Computed values

crystal & symmetry & case & theory & remark & result & lab value \\
\hline
BiIn2SbSe4 & P2/m & - & HSEsol & - & calculated band gap 0.00 eV & - \\
BN & P-6m2 & - & r2SCAN+rVV10 & - & calculated min. direct gap 5.057 eV & BN (hexagonal (h-BN), P63/mmc): smallest direct gap = 6.4 eV (film, 300 K, photocurrent spectroscopy) \\
Ti2BiSb3 & Fmm2 & - & BEEF-vdW & - & atomic volume 22.8 Å³ per atom & - \\
Bi5SbWO12 & P1 & - & DFT (PBEsol) & - & lowest optical phonon frequency at Γ (imaginary shown as negative) 63.57 cm-1; mean high-frequency relative permittivity 6.971; long-wavelength refractive index n∞ averaged over polarisation directions 2.640 & - \\
LaOs2Si2 & I4/mmm & - & HISS & - & atomic volume 17.7 Å³ per atom & - \\
PtGdLiGe2 & I-4m2 & - & DFT (PBEsol) & - & density of states within about 0.2 eV of the Fermi energy 0.384 states/eV per atom; DOS spin polarization near EF -13.03 %; shear modulus (VRH average) 54.25 GPa; polycrystalline Young's modulus (Hill) 138.9 GPa; C11 155.7 GPa; C12 62.37 GPa & - \\
w-AlN & - & - & r2SCAN meta-GGA & - & atomic volume 10.4 Å³ per atom & volume = 10.43 Å³/atom (diffraction) \\
SrBa4O5 & I4/m & +2.25% shear deformation between [110] and [001] & r2SCAN meta-GGA & - & mean distance to the closest neighbouring atom 2.665 Å; shortest O nearest-neighbour distance 2.610 Å; maximum distance from O to its first-shell neighbors 2.880 Å & - \\
Ga2InAsSb2 & P3m1 & biaxial ε∥ = -3.6%, (0001) plane & MS2 & - & density of states within about 0.2 eV of the Fermi energy 0.098 states/eV per atom & - \\
LuNaS2 & R-3m & biaxial ε∥ = -1.5%, (0001) plane & PET-MAD-S 1.6 (machine-learned potential) & - & atomic volume 21.1 Å³ per atom & unstrained LuNaS2 (R-3m): volume = 21.49 Å³/atom (293 K, diffraction) \\
CuLaS2 & P3m1 & - & DFT (PBEsol) & without LO-TO splitting & highest-frequency Γ mode without LO–TO splitting 326 cm-1 & - \\
Ga3BP4 & R3m & +2% uniaxial strain along [0001], other dimensions held & GW (G₀W₀@HSE06) & - & calculated band gap 1.87 eV & - \\
AlTiY2C & P4/mmm & - & r2SCAN meta-GGA & doubtful: the cell and its end members may not have kept one structure & excess enthalpy over a mechanical mixture of Pm-3m Y3AlC and Pm-3m Ti3AlC 105.7 meV atom⁻¹ & - \\
CoRu4Mo & R3 & biaxial ε∥ = -0.8%, (0001) plane & vdW-DF2 & - & density of states within about 0.2 eV of the Fermi energy 1.232 states/eV per atom & - \\
Ga3AlN3Sb & Cm & -2.4% biaxial strain in the (001) plane & PET-OMat-S (machine-learned potential) & without LO-TO splitting & highest-frequency Γ mode without LO–TO splitting 574 cm-1 & - \\
Li2RbBN2 & I4/mmm & - & HSE06 hybrid DFT & - & calculated band gap 4.40 eV & - \\
AlGaInP3 & Cmc2_1 & - & DFT (PBEsol) & - & atomic volume 21.9 Å³ per atom & - \\
ZnCdSeTe & R3m & biaxial ε∥ = -0.8%, (10-10) plane & r2SCAN meta-GGA & - & strain energy per atom 1.103 meV atom⁻¹; mean in-plane stress (negative in compression) -0.674 GPa & - \\
Ba3Sr2CaSi2Cl4 & C2 & - & DFT (PBEsol) & doubtful: it relaxed to a cell whose proportions differ from the given one's by over 8% & speed of sound (shear waves, polycrystal) 1.827 km s⁻¹; ΘD (elastic) 192.1 K & - \\
Zn2SnK2Te4 & C2/m & - & DFT (PBEsol) & - & speed of sound (shear waves, polycrystal) 1.606 km s⁻¹; ΘD (elastic) 168.1 K & - \\
VFeF6 & Fm-3m & - & r2SCAN meta-GGA & not the ground state; doubtful: the run may have ended in a false, metastable or unconverged electronic or spin state & calculated band gap 0.00 eV & - \\
L12 Pd3Pt & - & - & EAM (force field) & - & atomic volume 14.6 Å³ per atom & - \\
Zn3Rh2La & P6/mmm & uniaxial strain ε = +2% along [1-100] & HSE06 hybrid DFT & - & density of states within about 0.2 eV of the Fermi energy 0.495 states/eV per atom; strain energy per atom 1.313 meV atom⁻¹; σ (uniaxial, tension positive) 1.304 GPa & - \\
Ag3AuLa2 & Pmm2 & - & r2SCAN meta-GGA & - & density of states within about 0.2 eV of the Fermi energy 0.783 states/eV per atom & - \\
CdHg2Be2O5 & R3m & - & CHGNet 0.3.0 (machine-learned potential) & - & atomic volume 12.8 Å³ per atom & - \\
MoNb2Zr & P4/mmm & - & LDA (VWN) & - & density of states within about 0.2 eV of the Fermi energy 1.212 states/eV per atom; average electron speed at the Fermi level 4.196 10⁵ m/s & - \\
Cu4SnSb & P4/mmm & on the lattice of Ag4SnSb & r2SCAN+SOC & - & density of states within about 0.2 eV of the Fermi energy 0.401 states/eV per atom & - \\
MgPt2La2 & Immm & - & r2SCAN meta-GGA & - & bulk modulus K 83 GPa & - \\
GeCu2O4 & Fddd & +1% biaxial strain in the (110) plane & DFT-LDA & - & net magnetic moment μ 0.00 Bohr magnetons per atom & - \\
MAX-phase InZr2N & - & biaxial ε∥ = +1.5%, (0001) plane & r2SCAN+SOC & - & atomic volume 17.8 Å³ per atom & - \\
Ni3InC & Pm-3m & - & r2SCAN meta-GGA & - & enthalpy of formation -0.07 eV per atom & - \\
Be3Mg3Se4Te2 & P3m1 & - & DFT (PBEsol) & without LO-TO splitting & highest-frequency Γ mode without LO–TO splitting 538 cm-1 & - \\